Calculated properties

r²SCAN run on Bi₁₂GaO₂₀ (space group No. 197) finished: average volume per atom = 16 Å^3/atom
r2SCAN+D4 run on AlSiTe (space group No. 166) finished: average volume per atom = 27 Å^3/atom
r²SCAN run on CdSe (space group No. 186) finished: average volume per atom = 29 Å^3/atom
r2SCAN+U run on KGdW2O8 (space group C2/c) finished: average volume per atom = 13 Å^3/atom
r²SCAN run on MgGeO3 (space group Pbca) finished: average volume per atom = 11 Å^3/atom [measured: MgGeO3 (C2/c): volume 10.88 Å³/atom (293 K, diffraction)]
r2SCAN+rVV10 run on NdScTe₃ (space group No. 63) finished: average volume per atom = 30 Å^3/atom
revTPSS run on Pd₄Ag₃ (space group No. 71) finished: average volume per atom = 15 Å^3/atom
r²SCAN run on Ac₂Hg₅ (space group No. 72) finished: average volume per atom = 29 Å^3/atom
r²SCAN run on Fe₃B (space group No. 63) finished: average volume per atom = 10 Å^3/atom
r2SCANh run on MgHgTe₂ (space group No. 160) finished: average volume per atom = 34 Å^3/atom
r²SCAN run on Ba₅Si₈O₂₁ (space group No. 9), spin-paired calculation finished: average volume per atom = 16 Å^3/atom [measured: Ba5Si8O21 (C2/c): volume 15.52 Å³/atom (diffraction)]
HSEsol run on ZnSc₂O₄ spinel finished: average volume per atom = 12 Å^3/atom
r²SCAN run on AgCuHgGeTe4 (space group I-4) finished: average volume per atom = 30 Å^3/atom
r²SCAN run on Sr₂YO₃ (space group No. 71) finished: average volume per atom = 16 Å^3/atom
r2SCAN+rVV10 run on HoGaO3 (space group Pnma) finished: average volume per atom = 11 Å^3/atom
PBEsol run on La₈PdAu₄ (space group No. 166) finished: average volume per atom = 32 Å^3/atom
r²SCAN run on Ag6Cd (space group R-3) finished: average volume per atom = 18 Å^3/atom
r²SCAN run on Cs2HfTe3O12 (space group R-3m) finished: average volume per atom = 15 Å^3/atom
r2SCAN+U run on ZnNi₉O₁₀ (space group No. 2) finished: average volume per atom = 9 Å^3/atom
r²SCAN run on BeZnSi₂As₄ (space group No. 82) finished: average volume per atom = 20 Å^3/atom
HSE06 run on RbScPo₂ (space group No. 166) finished: average volume per atom = 37 Å^3/atom
r²SCAN run on ZnGaSnSb3 (space group Imm2) finished: average volume per atom = 31 Å^3/atom
r²SCAN run on CaSiO₃ (space group No. 74) finished: average volume per atom = 9 Å^3/atom [measured: CaSiO3 (P-1): volume 13.23 Å³/atom (diffraction)]
r2SCAN+rVV10 run on BaSr₃O₄ (space group No. 221) finished: average volume per atom = 18 Å^3/atom
r2SCAN+rVV10 run on Nb₃SeS₃ (space group No. 11) finished: average volume per atom = 20 Å^3/atom
r2SCAN+rVV10 run on Y₅SbSe₄ (space group No. 71) finished: average volume per atom = 25 Å^3/atom
r²SCAN run on Sc₂HfO₅ (space group No. 62) finished: average volume per atom = 10 Å^3/atom
r²SCAN run on KCu₆P₂ (space group No. 123) finished: average volume per atom = 16 Å^3/atom
HSE06 run on In(SeO3)(OH) (space group P-1) finished: average volume per atom = 13 Å^3/atom
r²SCAN run on SrMgGa4 (space group P6/mmm) finished: average volume per atom = 21 Å^3/atom
r2SCAN+rVV10 run on HgGaSbTe (space group No. 160) finished: average volume per atom = 31 Å^3/atom
r²SCAN run on Fe5AlSi4 (space group P4/mmm) finished: average volume per atom = 10 Å^3/atom